First-principles data

crystal; space group; system; functional; computed band gap [eV]; expt.
YMn2Ga4(101) surface; I4/mmm; film 8.0 angstroms in thickness; r2SCAN+rVV10; 0.00; -
BiSb3S3Te3; Pm; two-dimensional crystal, 1 ML; HSE06+D3; 1.31; -
GdLa2O3; -; film with its surfaces parallel to the (10-10) planes, thickness ≈ 9 Å, indices referred to the ordered cell; HSEsol; 0.00; -
Hf2NbCN2; I4mm; (110) surface, 6.7 Å film; DFT-HSE06; 0.00; -
AgCu2; P-3m1; -; DFT-HSE06; 0.00; -
Ca2SiO4 (C2S); C2/c; (001) facet, film 8.9 angstroms in thickness; HISS; 6.27; -
SiP (silicon monophosphide); R-3m; two-dimensional crystal, 3L; HSE06+D3; 1.67; bulk SiP (Cmc21): band gap = 1.71 eV
BaCoGa2; P2_1/m; -; DFT-HSE06; 0.00; -
Pd2B(001) surface; Pnnm; film 6.2 angstroms in thickness; DFT (LDA); 0.00; -
Ni3AgSn3; Cm; (010) surface, 4.1 Å film; DFT-HSE06; 0.00; -
K3VO4; I-42m; -; HISS; 5.94; -
Ba2ZnIn; Fm-3m; (110) surface, 8.7 Å film; r2SCAN+SOC; 0.00; -
V4Rh(001) surface; C2/m; film 10.5 angstroms in thickness; DFT-HSE06; 0.00; -
HCdOF; -; film with its surfaces parallel to the (010) planes, around 11 Å in thickness, indices relative to the ordered structure's axes, outermost F exchanged for Br; DFT-HSE06; 2.47; -
Au2InSn; -; film with its surfaces parallel to the (11-20) planes, thickness ≈ 8 Å, indices referred to the ordered cell; HSE03; 0.00; -
PtPd4Cu4; I4/mmm; (001) surface, 5.6 Å film; DFT-HSE06; 0.00; -